Simulation summary

## chalcopyrite AgInS2 (I-42d), on the r2SCAN structure
HISS results
calculated band gap: 1.94 eV
observed: band gap = 1.9 eV (chalcopyrite, 298 K, low-temperature form)

## orthorhombic PdSe₂, geometry: r2SCAN
DD-r2SCANH with spin-orbit coupling results
calculated band gap: 0.77 eV
observed: band gap = 0.4 eV (powder, resistivity)

## Sr2CaWO6 (P21/c)
r2SCAN+D4 results
calculated band gap: 3.60 eV
observed: optical gap = 3.6 eV (at room temperature, from the onset of optical absorption)

## bowieite (Rh₂S₃)
optB88-vdW results
calculated band gap: 0.20 eV
observed: band gap = 0.8 eV (300 K, thermal activation)

## thio-LISICON Li₄GeS₄
DFT-HSE06 results
calculated band gap: 3.66 eV
observed: band gap = 4.13 eV (orthorhombic)

## defect chalcopyrite In₂HgSe₄, lattice parameters and atomic positions from r2SCAN+rVV10
G₀W₀@r2SCAN results
calculated band gap: 1.70 eV
observed: band gap = 1.45 eV

## scheelite-type WBaO₄ (#88), geometry: r2SCAN
an optimally tuned hybrid with spin-orbit coupling results
calculated band gap: 7.36 eV

## WOCl₄ (#79)
vdW-DF2 results
calculated band gap: 1.75 eV

## HgF2 (Fm-3m)
r2SCAN0 results
calculated band gap: 4.04 eV

## cubic CoSe₂
HSEsol results
calculated band gap: 0.00 eV
observed: band gap = 0 eV (pyrite, a metal, no gap)

## AlSb (F-43m), on the r2SCAN+rVV10 structure
QSGW with the vertex results
calculated band gap: 2.02 eV
observed: band gap = 1.6 eV (sphalerite, 298 K)

## TaTlS₃ (#62)
DFT-HSE06 results
calculated band gap: 1.23 eV
observed: optical gap = 0.78 eV (at an unstated temperature)

## Bi₂O₂Se (#139)
rVV10 results
calculated band gap: 0.29 eV

## NaAsS2 (P21/c), on the r2SCAN structure
LC-ωPBE results
calculated band gap: 6.53 eV
observed: band gap = 2.23 eV

## tetragonal TiBaO₃, geometry: r2SCAN
TASK results
calculated band gap: 2.61 eV
observed: band gap = 3.1 eV (bulk)

## wurtzite-stannite ZnCu₂SiS₄
r2SCANh results
calculated band gap: 2.53 eV
observed: band gap = 3.1 eV (wurtz-stannite, indirect, E parallel to c, extrapolated to 0 K)

## GdFe3(BO3)4 (R32)
r2SCAN0 results
calculated band gap: 5.28 eV

## CoRbF₃ (#221)
HSE06+D3 results
calculated band gap: 5.09 eV

## Cs2Cd3Te4 (Ibam), on the r2SCAN+rVV10 structure
LC-ωPBE results
calculated band gap: 6.87 eV
observed: band gap = 2.45 eV (single crystal, direct, undoped)

## chalcopyrite ZnGeP₂
r2SCANh results
calculated band gap: 1.92 eV
observed: band gap = 2.2 eV (chalcopyrite, 0 K, direct)

## Pb5S2I6 (C2/m)
r2SCANh results
calculated band gap: 2.65 eV
observed: optical gap = 2.0 eV (approximate value, reflection spectra)

## AgIO3 (Pca21), on the r2SCAN+rVV10 structure
DD-RSH-CAM with spin-orbit coupling results
calculated band gap: 5.06 eV
observed: band gap = 3.4 eV (approximate value)

## CoB (Pnma)
r2SCAN0 results
calculated band gap: 0.00 eV
observed: band gap = 0 eV (a metal, no gap)

## TaCaO₂N (#26), geometry: r2SCAN
PBE0 results
calculated band gap: 3.39 eV
observed: TaCaO2N (alloy, Pnma): band gap = 2.44 eV